{"compound": "Bi3GaBr3", "space_group": "No. 221", "method": "PBE+D3(BJ)", "density of states within about 0.2 eV of the Fermi energy [states/eV per atom]": 0.448}
{"compound": "SmYO2F2", "space_group": "No. 160", "method": "DFT-PBEsol", "atomic volume [Å³/atom]": 13.4}
{"compound": "HfZrMo4N6", "space_group": "No. 146", "system": "(0001) plane strained biaxially by -0.8%", "method": "DFT-PBE", "atomic volume [Å³/atom]": 10.6}
{"compound": "GeS", "system": "sheet, uniaxial strain of +2.4% in the sheet plane, transverse to the shortest primitive vector, no Poisson relaxation", "method": "DFT (LDA)", "E_strain [meV atom⁻¹]": 1.724, "2D uniaxial stress σ (positive in tension) [N/m]": 0.595}
{"compound": "Ta2O5", "space_group": "No. 55", "method": "PBE0", "calculated direct gap Eg,dir [eV]": 5.207, "measured": "Ta2O5 (Amm2): band gap 4.0 eV (powder, diffuse reflectance)"}
{"compound": "HfZrO4", "space_group": "No. 115", "system": "(110) plane strained biaxially by +0.5%", "method": "DFT-PBE", "cell length a [Å]": 3.614, "unit-cell parameter c [Å]": 5.273, "ρ_calc [g/cm3]": 8.048, "average distance from each atom to its closest neighbor [Å]": 2.076, "shortest bond length from O to its first coordination sphere [Å]": 2.076, "longest O bond length in the first coordination shell [Å]": 2.077}
{"compound": "TiTaSi2", "space_group": "Pmm2", "method": "DFT-PBEsol", "density of states within about 0.2 eV of the Fermi energy [states/eV per atom]": 0.553, "average Fermi velocity [10⁵ m/s]": 4.942}
{"compound": "AlCu", "space_group": "P-6m2", "system": "+2% uniaxial strain along [1-100]", "method": "PET-MAD-S 1.6 (machine-learned potential)", "E_strain [meV atom⁻¹]": 2.013, "axial stress under uniaxial loading (tensile positive) [GPa]": 2.471}
{"compound": "L10 NiFe", "space_group": "P4/mmm", "system": "-0.75% uniaxial strain along [001]", "method": "EAM (force field)", "E_strain [meV atom⁻¹]": 0.189, "axial stress under uniaxial loading (tensile positive) [GPa]": -0.763}
{"compound": "NaLaSn2O6", "space_group": "No. 123", "method": "DFT-PBEsol", "ΔEf [eV per atom]": -2.19}
{"compound": "La2Si2O7", "space_group": "Fd-3m", "method": "DFT-PBE", "shear modulus (VRH average) [GPa]": 91.07, "Hill Young's modulus EH [GPa]": 235.8, "elastic constant C11 [GPa]": 297.8, "elastic constant C12 [GPa]": 137.8, "elastic constant C44 [GPa]": 99.31}
{"compound": "rutile GeO2", "system": "+3.38% [110]/[001] shear strain", "method": "DFT-PBEsol", "E_strain [meV atom⁻¹]": 4.763, "τ_shear [GPa]": 4.797}
{"compound": "ZrSi3O8", "space_group": "No. 143", "system": "uniaxial strain ∥ [0001]: +0.8%", "method": "rigid-ion Morse (force field)", "E_strain [meV atom⁻¹]": 0.577, "axial stress under uniaxial loading (tensile positive) [GPa]": 1.230}
{"compound": "W2TiMoO8", "space_group": "Cm", "method": "DFT-r2SCAN", "ρ_calc [g/cm3]": 8.002, "average distance from each atom to its closest neighbor [Å]": 1.943, "cell length a [Å]": 9.654, "lattice constant b [Å]": 3.948, "unit-cell parameter c [Å]": 7.808, "β (conventional cell) [°]": 116.9}
{"compound": "In3AlB2As6", "space_group": "No. 8", "system": "at a pressure of 2.5 GPa", "method": "DFT-PBEsol", "calculated energy gap [eV]": 0.00}
{"compound": "In3Ga2BN6", "space_group": "P3m1", "system": "at 7.5 GPa", "method": "DFT-PBEsol", "calculated energy gap [eV]": 0.25}
{"compound": "Mg3ZnO4", "space_group": "No. 123", "system": "at a pressure of 10 GPa", "method": "DFT-PBEsol", "remark": "without LO-TO splitting", "ω_max(Γ) [cm⁻¹]": 634}
{"compound": "ScInN2", "space_group": "No. 166", "method": "PET-OMAD-S+D3(BJ) (machine-learned potential)", "lowest optical-branch frequency at the BZ center (negative for an imaginary mode) [cm⁻¹]": 107.7}
{"compound": "GaP", "space_group": "No. 166", "method": "DFT-r2SCAN", "calculated direct gap Eg,dir [eV]": 1.573, "measured": "GaP (F-43m): smallest direct gap 2.78 eV (E0 end point of the alloy series)"}
{"compound": "La2FeAlO6", "space_group": "No. 123", "system": "at a pressure of 20 GPa", "method": "DFT-PBEsol", "calculated energy gap [eV]": 0.00}
{"compound": "2H-SiC", "space_group": "P63mc", "system": "started as wurtzite", "method": "PET-OMat-S (machine-learned potential)", "relative energy E_rel (reference: P3m1 structure) [meV atom⁻¹]": -535.0}
{"compound": "BaSrZrHfO6", "space_group": "No. 216", "method": "DFT-PBE", "calculated direct gap Eg,dir [eV]": 3.354}
{"compound": "IrRuNi2Si4", "space_group": "No. 6", "method": "DFT-PBE", "ΔEf [eV per atom]": -0.54}
{"compound": "AlB3N4", "space_group": "Imm2", "method": "PBE+D2", "remark": "doubtful: it includes the strain energy of another functional's geometry", "ΔEf [eV per atom]": -0.83}
{"compound": "BaPbTi2O6", "space_group": "No. 25", "system": "uniaxial strain ∥ [001]: +2%", "method": "DFT-PBEsol", "cell length a [Å]": 3.912, "lattice constant b [Å]": 7.812, "unit-cell parameter c [Å]": 4.185, "ρ_calc [g/cm3]": 6.962, "average distance from each atom to its closest neighbor [Å]": 2.030, "shortest bond length from Pb to its first coordination sphere [Å]": 2.497}
{"compound": "Al4HfZrC5", "space_group": "R3m", "system": "-1.2% biaxial strain in the (0001) plane", "method": "DFT-PBEsol", "atomic volume [Å³/atom]": 11.6}
{"compound": "diamond cubic Si", "space_group": "Fd-3m", "method": "DFT-PBE", "energy referenced to the white-tin (A5) structure [meV atom⁻¹]": -290.1}
{"compound": "Cd5SSe2Te2", "space_group": "No. 160", "method": "SevenNet-l3i5 (machine-learned potential)", "lowest optical-branch frequency at the BZ center (negative for an imaginary mode) [cm⁻¹]": 20.55}
{"compound": "Sb2Os2O7", "space_group": "No. 227", "method": "DFT-PBEsol", "ΔEf [eV per atom]": -1.11}
{"compound": "In6Se5S", "system": "sheet", "method": "DFT (LDA)", "average electron effective mass [m_e]": 0.18}
{"compound": "GeSi2", "space_group": "Cm", "system": "-1% uniaxial strain along [100]", "method": "GFN1-xTB (tight binding)", "calculated direct gap Eg,dir [eV]": 0.416}
{"compound": "CaAl2C2", "space_group": "P2/m", "method": "DFT-r2SCAN", "calculated energy gap [eV]": 0.00}